First-principles data

Q: What does RPBE give for NbIr3 (space group Pm-3m)?
A: The DOS within ~0.2 eV of EF is 0.398 states/eV per atom and the ⟨vF⟩ is 5.981 10⁵ m/s.

Q: What does LDA give for the point defect Co_Cr in CuCr2Se4 (space group #141) (1 in 8)?
A: The lattice constant a is 7.106 angstrom, the c-axis length is 10.04 angstrom, the average nearest-neighbor distance at the 6-coordinate dopant site is 2.365 angstrom and the lattice volume change on a per-atom basis is -1.358 %.

Q: What does PBE give for L10 NiZn(110) (space group #123) (5.8 Å film)?
A: The work function Φ is 4.49 eV.

Task: estimate the r2SCAN result for LaAg2 (space group #74).
Answer: DOS within ~0.4 eV of EF 0.754 states/eV per atom

Q: What does PBEsol give for TaMn2Al(110) (space group #225) (8.4 Å film)?
A: The avg. NN distance rNN is 2.525 angstrom, the vertical distance between the film's topmost and bottommost nuclei is 6.424 angstrom and the shortest interatomic distance is 2.486 angstrom.

Q: What does PET-OMat-S (machine-learned potential) give for the (010) surface of Fe3Pd (space group Cmmm) (8.4 Å film)?
A: The surface energy σ is 1.78 J/m^2.

Q: What does PW91 give for L10 PdAu (remark: doubtful)?
A: The DOS within ~0.4 eV of EF is 0.727 states/eV per atom.

Task: estimate the LDA result for the (0001) surface of SiGe (space group R-3m) (19.4 Å film, hydrogen-capped).
Answer: ionization potential 4.67 eV

Task: estimate the LDA result for halite (NaCl).
Answer: polycrystalline longitudinal sound velocity 4.862 km s⁻¹, vt (polycrystal) 2.760 km s⁻¹ and Debye temperature from elastic constants 333.5 K
In the lab, NaCl (Fm-3m) shows a longitudinal speed of sound of 4.6 km/s (halite), a transverse speed of sound of 2.607 km/s (295 K, Voigt-Reuss-Hill average of measured elastic constants) and a Debye temperature of 322 K (from elastic constants at 0 K).

Q: What does PBEsol give for RuCuAl4 (space group #123)?
A: The calculated VBM–CBM gap is 0.00 eV.

Q: What does PBEsol give for Al2AsSb (space group #156) (remark: without LO-TO splitting)?
A: The highest phonon wavenumber at q = 0 (without LO–TO splitting) is 354 cm^-1.

Q: What does PBE give for CdZn4Se5(11-20) (space group #160) (4.1 Å film)?
A: The calculated VBM–CBM gap is 2.22 eV.
As measured, Cd0.2Zn0.8Se (alloy, zincblende, F-43m) has a band gap of 2.37 eV (film, 300 K, spectroscopic ellipsometry).